Calculated properties

- zinc-blende gallium arsenide: GFN1-xTB (tight binding) Vickers hardness (empirical estimate) 4.467 GPa, longitudinal speed of sound in a polycrystal 4.375 km/s, transverse speed of sound in a polycrystal 2.436 km/s, elastic Debye temperature 279.6 K [expt.: Knoop hardness 7.35 GPa (Knoop microindentation), longitudinal speed of sound 5.2 km/s (cubic), transverse speed of sound 3.35 km/s (single crystal, 300 K, piezoelectrically active shear mode), Debye temperature 344 K (0 K)]
- KNiPS4 (P42/mnm), +1% biaxial strain in the (001) plane: HSEsol theoretical band gap 2.86 eV
- cubic strontium zirconate: DFT-PBE (remark: doubtful) hole mass (harmonic mean over directions) 1.298 m_e
- PbSiGe2 (R3m): DFT-PBE volume 27.3 Å³ per atom
- MnNiP2S6 (C2), -3.6% biaxial strain in the (001) plane: rev-vdW-DF2 longest distance from S to its first shell of neighbours 2.027 Å, strain normal to the (001) plane 1.596 %
- ScNaF4 (R-3m): DFT-PBE (remark: doubtful) lattice constant c 18.48 Å
- Li2HfMoO6 (R3): SCAN (remark: doubtful: it includes the strain energy of another functional's geometry) energy of formation -2.76 eV per atom
- NbSiC2 (P3m1): DFT-PBEsol density of states within about 0.2 eV of the Fermi level 0.388 states/eV per atom